How well do first-principles methods describe CsAlF4 (P-62m)?

Lattice constant c. Measurements give 3.713 Å (diffraction). Calculations give 3.716 Å with r2SCAN.

Lattice constant a. In the lab it is 9.5 Å (CsCrF4 type). Calculations give 9.468 Å with r2SCAN.

Volume. In the lab it is 16.12 Å³/atom (diffraction). Calculations give 16.03 Å³/atom with r2SCAN and 15.61 Å³/atom with r2SCAN+rVV10.